DFT results

Crystal & Symmetry & Case & Method & Remark & Result & experiment \\
\hline
magnesium cadmium zinc oxide MgCdZn$_{5}$O$_{7}$ & R3m & - & r²SCAN & - & formation energy -1.71 eV/atom & - \\
lanthanum arsenide La$_{3}$As$_{2}$ & C2/m & - & PBEsol & - & cell volume per atom 32.4 Å³ per atom & - \\
intermetallic TaZn$_{2}$Al & P4/mmm & - & PET-OMAD-S (machine-learned potential) & - & incompressibility 139 GPa & - \\
Sc2Ni2Te & P-6m2 & - & PBEsol+DMFT & - & largest local d moment surviving at long times in the paramagnet 0.102 Bohr magnetons; largest unscreened (instantaneous) d-shell local moment 1.000 Bohr magnetons; mass enhancement factor 1.205 & - \\
PtAuAg2 & P4mm & - & PBEsol & without LO-TO splitting & highest Γ-point phonon frequency 182 cm^-1 & - \\
ZrIn3 & I4/mmm & +2.4% biaxial strain in the (001) plane, other dimensions held & PBEsol & - & lowest Γ-point phonon frequency excluding acoustic modes (imaginary reported as negative) 71.28 cm^-1 & - \\
MnPt5 & Cmmm & - & HSE06 & - & density of states N(E) averaged over approximately E$_{F}$ ± 0.2 eV 0.458 states/eV per atom; DOS spin polarization near E$_{F}$ 14.33 %; maximum atom-resolved spin moment 4.357 Bohr magnetons & - \\
strontium calcium cadmium selenide SrCa$_{4}$CdSe$_{6}$ & C2/m & - & r²SCAN & - & unit cell dimension a 7.270 Å; lattice constant b 12.70 Å; c lattice constant 7.266 Å; theoretical density 4.368 g cm⁻³; mean nearest-neighbour distance 2.917 Å; cell angle beta (conventional cell) 109.0 deg & - \\
intermetallic CaMg$_{2}$Ga$_{2}$ & I4/mmm & - & HSE12s & - & calculated band gap 0.00 eV & - \\
tin iodide SnI$_{2}$ & P3m1 & constrained to the PbI$_{2}$ lattice & HSE06 & - & calculated minimum direct band gap 2.422 eV & SnI2 (layered 2H-PbI2 type (1T) monolayer, P-3m1): band gap 2.94 eV (monolayer, film, scanning tunnelling spectroscopy) \\
Sr2AgGa & Fm-3m & - & HSE06 & - & calculated band gap 0.00 eV & - \\
Fr$_{2}$PIBr$_{4}$ & I4mm & - & DD-r2SCANH & - & calculated minimum direct band gap 4.298 eV & - \\